First-principles data

[the Bethe-Salpeter equation (on r2SCAN's bands, from HSE06's gap)] monoclinic KPt3(CN)7 (C2, no. 5), gap: HSE06: first bright exciton energy (based on the HSE06 gap) = 3.39 eV
[G₀W₀@r2SCAN] rhombohedral Ca2NF (R-3m, no. 166): computed minimum direct band gap (G0W0+SOC) = 3.58 eV, computed energy of the minimum direct gap above Eg in G₀W₀ with SO coupling = 0.00 eV
[r2SCAN+rVV10] cubic RbTaCl6 (F-43m, no. 216): mass density = 3.30 g cm⁻³, signed distance to the hull of all other phases (positive above) = 24 meV per atom, cohesive energy Ec = 4.00 eV per atom
[DFT-r2SCAN] orthorhombic Na2Be2AsP (Pmmn, no. 59): volume = 18 Å³ per atom
[r2SCAN+rVV10] orthorhombic CsBiHgSe3 (Cmcm, no. 63): frequency of the lowest Γ-point optical mode = -12 cm-1, highest optical phonon frequency for q → 0 including the nonanalytic term = 187 cm-1
[r2SCAN+rVV10] orthorhombic Rb3BN2 (Pnnm, no. 58): formation enthalpy = -0.5 eV per atom
[r2SCAN+rVV10] ThP2 (Pnma): volume = 22 Å³ per atom
[DFT-r2SCAN] Hg3TeS2 (Imm2), temperature: 300, doping: 20: electron m*_cond at n = 10²⁰ cm⁻³ and 300 K = 0.23 m₀, n-type Fermi surface complexity factor Nv*K* at 10²⁰ cm⁻³ and 300 K = 0.6, (S²σ)_max for electron doping along the highest-PF axis (CRTA, τ = 10 fs, T = 300 K) = 1.9 μW/(cm K²), inertial (conductivity) effective mass at 300 K with 10²⁰ holes/cm³ = 0.44 m₀, complexity factor Nv*K* at a hole doping level of 10²⁰ cm⁻³ and T = 300 K = 2.8, maximum p-type power factor along the best axis at 300 K (τ = 10 fs) = 17.6 μW/(cm K²)
[HSE06, of the electrons alone, at long wavelengths] tetragonal LuBi2O4Cl (P4/mmm, no. 123): refractive index anisotropy (Δn) = 0.134, refractive index n = 2.190
[TASK] orthorhombic SrThBr6 (Pmma, no. 51): computed Eg,dir^TASK − Eg,fund^TASK = 0.19 eV
[r2SCAN+rVV10] ZnTe (F-43m): mass density = 5.70 g cm⁻³, signed distance to the hull of all other phases (positive above) = -363 meV per atom, cohesive energy Ec = 2.63 eV per atom; vs experiment: density 5.64 g/cm³ (zincblende), cohesive energy 2.25 eV per atom (298 K)
[DFT-r2SCAN] hexagonal Ta2N (P-31m, no. 162): formation enthalpy = -1.0 eV per atom; vs experiment: formation enthalpy -270.7 kJ/mol (298.15 K, combustion bomb calorimetry)
[a learned potential, Reuss's bound at 300 K, on a structure that the potential relaxed and DFT didn't] orthorhombic Lu2YPd3As3 (Amm2, no. 38): Reuss-averaged bulk modulus BR at 300 K (ML potential) = 116.8 GPa
[r2SCAN, of the electrons alone, at long wavelengths] LiBi2InTe4 (R-3m): refractive index anisotropy (Δn) = 0.977, refractive index n = 5.177
[r2SCAN+rVV10] rhombohedral LiInSe2 (R-3m, no. 166): computed energy band gap = 1.2 eV; vs experiment: LiInSe2 (Pna21): band gap 2.83 eV (298 K)
[isotropic Eliashberg theory in PBEsol] tetragonal MgHfBi (I4/mmm, no. 139): isotropic Eliashberg Tc = 0.0 K